DFT results

BeSnPAs (space group #24) by DD-RSH-CAM => computed Eg (direct) 1.526 eV
YSc2InN4 (space group #25), -1% isotropic strain within the (010) plane by revTPSS => computed Eg (direct) 0.728 eV
NaLuO2 (space group P63/mmc), at 6 GPa by HSE06 => computed Eg (direct) 5.689 eV
strontium carbonate (SrCO3) (space group #160), -1% strain applied along the [1-100] axis by HSE12s => computed Eg (direct) 6.883 eV, strain energy 0.495 meV/atom, longitudinal stress in uniaxial tension (+) or compression (−) -1.221 GPa
ordered In0.5Ga0.5S (space group #11) by HSE06 => computed Eg (direct) 2.008 eV
TiGeO4 (space group I-4m2), -3.6% biaxial strain in the (110) plane, other dimensions held by HSE06 => computed Eg (direct) 4.454 eV, strain energy 43.31 meV/atom, average of the two in-plane principal stresses (tension taken as positive) -18.97 GPa
Ca2CdTeO6 (space group #146) by B3LYP => computed Eg (direct) 4.102 eV [experiment: Ca2CdTeO6 (P21/c): band gap = 3.9 eV (powder, diffuse reflectance)]
antifluorite potassium telluride, +1.5% strain applied along the [001] axis by r2SCAN => computed Eg (direct) 2.612 eV
indium niobate (InNbO4) (space group #216) by DD-RSH-CAM => computed Eg (direct) 8.982 eV
ordered In0.5Ga0.25Al0.25Se (space group #5), +4.5% isotropic strain within the (001) plane by HISS => computed Eg (direct) 2.399 eV
MgZrN2 (space group #141), under biaxial strain of -3% in the (001) plane, other dimensions fixed by HSE06 => computed Eg (direct) 1.599 eV
InAl4AsSb4 (space group R3m), on the lattice of GaAl4AsSb4 by r2SCAN => computed Eg (direct) 0.966 eV
Al4NP3 (space group #160) by r²SCAN+D3(BJ)-ATM => computed Eg (direct) 0.909 eV
BeZn3S4 (space group #215) by HSE06 => computed Eg (direct) 4.035 eV, hole effective mass (harmonic mean over directions) 0.459 m0
Mg3GeTe4 (space group #121) by DD-r²SCANH => computed Eg (direct) 2.580 eV
boron monoselenide (BSe) (space group #160) by rev-vdW-DF2 => computed Eg (direct) 2.981 eV